When Au₆In₅Bi [R32] (+1.5% uniaxial deformation along [1-100]) is calculated with DFT-PBEsol, the DOS within ~0.4 eV of EF is 0.369 states/eV per atom, the E_strained − E_unstrained is 0.473 meV/atom and the uniaxial stress (tension positive) is 0.525 GPa. We ran rev-vdW-DF2 on IrNiCuAl [P4mm] and found that its DOS within ~0.2 eV of EF is 0.677 states/eV per atom and its ⟨vF⟩ is 3.168 10⁵ m/s. We ran DFT-PBEsol on V3RhGaTe8 [R3m] and found that its enthalpy of formation is -0.34 eV per atom. We ran rev-vdW-DF2 on Bi3Se4 [R-3m] (+1% uniaxial strain along [0001]) and found that its atomic volume is 29.3 Å3/atom. When unstrained Bi3Se4 (R-3m) is measured, the volume is 29.67 Å³/atom (diffraction).